* LaGa2Ge2 (P-3m1): BEEF-vdW formation energy per atom -0.42 eV atom⁻¹
* Ba2SeTe (P4/mmm): vdW-DF2 average volume per atom 43.2 A^3/atom
* NaCaAs (F-43m): PET-OMat-S (machine-learned potential) formation energy per atom -0.86 eV atom⁻¹
* Nb4C2SiSn (P-6m2): GGA-PBEsol bulk elastic modulus 196 GPa
* post-aragonite SrCO3 (Pmmn): GGA-PBEsol calculated smallest valence-to-conduction band gap at the same k-point 4.645 eV
* Na2WO2F4 (C2/m): HSE06 lowest ω_opt(Γ) (< 0 if imaginary) -112.9 cm⁻¹
* Sc2AsSe (P4/mmm): HSE06 calculated band-gap energy 0.00 eV
* Y3PdIn2 (P-3m1): r²SCAN density 6.676 g/cm^3, average distance from each atom to its closest neighbor 3.138 angstrom, lattice constant a 5.185 angstrom, lattice constant c 6.440 angstrom, average In-site bond length (14 nearest neighbors) 3.409 angstrom
* LiSe2 (P2_1/c): GGA-PBEsol lowest ω_opt(Γ) (< 0 if imaginary) -73.20 cm⁻¹
* BaBi2O4 (R-3m): rVV10 (remark: without LO-TO splitting) top zone-centre optical mode 394 cm⁻¹
* TaWTi2C4 (P3m1): AM05 D(E) averaged from about 0.2 eV below to about 0.2 eV above EF 0.600 states/eV per atom
* NaPtPS2O2 (Ima2): GGA-PBEsol reciprocal of the direction-averaged inverse hole effective mass 2.412 mₑ, Voigt–Reuss–Hill shear modulus 9.77 GPa, Hill Young's modulus EH 25.39 GPa, maximum zone-centre phonon frequency ω_max of the modelled cell 1008 cm⁻¹, ν (Hill average) 0.300, vL (polycrystal) 3.029 km/s
* CuGa2AsS2 (I-4m2), uniaxial strain ∥ [100]: -2%: r²SCAN lowest ω_opt(Γ) (< 0 if imaginary) 72.89 cm⁻¹
* BaAu2SnTe2Se2 (C2): GGA-PBEsol (remark: doubtful: it relaxed to a cell whose proportions differ from the given one's by over 8%) Debye temperature derived from elastic moduli 127.7 K
* BiGaO3 (Cm), +2% biaxial strain in the (001) plane: AM05 average volume per atom 13.3 A^3/atom
* KRbMg3GeP4 (P2), uniaxial strain ∥ [001]: -2.4%: HSE06 lattice constant a 5.984 angstrom, lattice parameter b 5.989 angstrom, lattice constant c 7.473 angstrom, density 2.604 g/cm^3, average distance from each atom to its closest neighbor 2.669 angstrom, d_min(P–first shell) 2.393 angstrom
* InGaPSb (P2_1/m): HSE06 formation energy per atom 0.00 eV atom⁻¹
* trigonal silver fulminate (AgNCO) (R-3): r²SCAN static k value 6.4
* Al2PSb (R3m), (0001) plane strained biaxially by +2.4%: HSE06 calculated smallest valence-to-conduction band gap at the same k-point 0.943 eV
* Mg2PbS3 (P-3m1): PET-OMat-S (machine-learned potential) Voigt–Reuss–Hill shear modulus 40.11 GPa, Hill Young's modulus EH 99.84 GPa, C11 111.5 GPa, C12 39.23 GPa, C13 39.44 GPa, C33 128.1 GPa
* AlSeH (P1), in the GaSeH lattice: GW (G0W0@HSE06) calculated smallest valence-to-conduction band gap at the same k-point 4.135 eV
* GaAl2As2Sb (I-4m2): HSE06 calculated band-gap energy 1.70 eV
* BaCa2S3 (Immm): HSE06 bulk elastic modulus 53 GPa
* BaMoO4 (Cmcm): r²SCAN average volume per atom 19.1 A^3/atom; vs lab value: BaMoO4 (I41/a): volume = 16.67 Å³/atom (298 K, diffraction)